First-principles data

Task: estimate the DFT-HSE06 result for orthorhombic Li2SnO3 in #65 (+2.4% [100] uniaxial strain, lateral dimensions fixed).
Answer: calculated band gap 4.0 eV

Task: estimate the PBE0-1/3 result for Ba2ScSbO6 in Fm-3m.
Answer: calculated band gap 7.3 eV
When it is measured, the band gap is 4.2 eV (powder, diffuse reflectance).

Task: estimate the DFT-PBEsol result for trigonal Nb3VSi2C2 in #156.
Answer: calculated band gap 0.0 eV

Q: What does DD-PBE0+SOC give for tetragonal Ga2Te5 in #87 (shear strain of +1.2% between the [001] and [110] directions)?
A: The calculated band gap is 1.3 eV.
In the lab, Ga2Te5 (I4/m) shows a smallest direct gap of 1.36 eV (film, optical absorption corrected for scattering).

Task: estimate the DFT-PBEsol result for cubic LiCu2Si in #225 (pressurized to 10 GPa).
Answer: calculated band gap 0.0 eV

Task: estimate the r²SCAN50+SOC result for rhombohedral Mg3AlGaO6 in #160.
Answer: calculated band gap 8.2 eV

Q: What does DFT-HSE06 give for rhombohedral ordered PbGeS1.5Se0.5 in #166 (in the Pb2Sn2S3Se lattice)?
A: The calculated band gap is 0.8 eV.

Task: estimate the MS-B86bl result for orthorhombic WHfTaC3 in #44.
Answer: calculated band gap 0.0 eV

Q: What does DFT-HSE06 give for YAgSn2S4 in P2/m?
A: The calculated band gap is 1.1 eV.

Task: estimate the WC result for rhombohedral ordered MgSe0.5Te0.5 in #166 (biaxial ε∥ = -0.8%, (0001) plane).
Answer: calculated band gap 0.5 eV

Task: estimate the DFT-HSE06 result for CsAgBr2 in R-3m.
Answer: calculated band gap 3.6 eV

Task: estimate the DFT (LDA) result for monoclinic CsHF in #12 (pressurized to 4.5 GPa).
Answer: calculated band gap 6.0 eV

Task: estimate the r²SCAN0 result for BaAu2SnS4 in I222.
Answer: calculated band gap 2.6 eV

Task: estimate the DFT-HSE06 result for hexagonal Hf5Ta in #189.
Answer: calculated band gap 0.0 eV

Task: estimate the DFT-HSE06 result for tetragonal CaSnTe2 in #123.
Answer: calculated band gap 0.6 eV

Task: estimate the PBEsol+D3 result for bromellite (BeO).
Answer: calculated band gap 7.5 eV
Experimentally, it has a band gap of 10.6 eV.

Task: estimate the WC result for La2NiSi3 in Pmm2.
Answer: calculated band gap 0.0 eV

Q: What does MN12-SX give for BaBe2N2 in I4/mcm?
A: The calculated band gap is 2.2 eV.

Q: What does B1WC give for rhombohedral CsInBr2 in #166 (biaxial ε∥ = +1.5%, (0001) plane)?
A: The calculated band gap is 3.3 eV.

Q: What does HSE06+D3(BJ) give for trigonal PtTeS in #156?
A: The calculated band gap is 0.0 eV.

Q: What does DFT-PBEsol give for hexagonal Nb5In in #189 (in the Zr5In lattice)?
A: The calculated band gap is 0.0 eV.

Q: What does DFT-HSE06 give for monoclinic ordered SrMgSi0.75Ge0.25 in #6?
A: The calculated band gap is 0.4 eV.

Q: What does DFT-HSE06 give for tetragonal Ag2GeMoN4 in #82 (in the Na2GeMoN4 lattice)?
A: The calculated band gap is 2.0 eV.

Task: estimate the DFT-HSE06 result for LaCoGe3 in I4mm.
Answer: calculated band gap 0.0 eV
As measured, LaCoGe3 (I4mm) has a band gap of 0 eV (a metal, no gap).

Q: What does DFT-HSE06 give for tetragonal Ag2AuTlTiSe4 in #111?
A: The calculated band gap is 1.8 eV.

Task: estimate the DFT-HSE06 result for rhombohedral KNbO3 (+4.5% [11-20] uniaxial strain, lateral dimensions fixed).
Answer: calculated band gap 3.8 eV

Task: estimate the r²SCAN+rVV10 result for orthorhombic YNi4Si in #65 (in the YNi4Al lattice).
Answer: calculated band gap 0.0 eV

Task: estimate the MN15 result for stannite Cu2HgGeTe4 in I-42m.
Answer: calculated band gap 1.6 eV

Task: estimate the DFT-PBEsol result for rhombohedral SrAlInSnO6 in #146 (biaxial ε∥ = -1%, (11-20) plane).
Answer: calculated band gap 2.9 eV

Task: estimate the r²SCAN+rVV10 result for orthorhombic SrCuNiZn2 in #63 (in the SrNiAuZn2 lattice).
Answer: calculated band gap 0.0 eV

Task: estimate the DFT-PBEsol result for orthorhombic CaIn2O4 in #63.
Answer: calculated band gap 1.7 eV
As measured, CaIn2O4 (Pnma) has a band gap of 3.2 eV (powder, approximate, RuO2-loaded photocatalyst).

Q: What does DFT-PBEsol give for tetragonal Ca2BeN2 in #139?
A: The calculated band gap is 1.0 eV.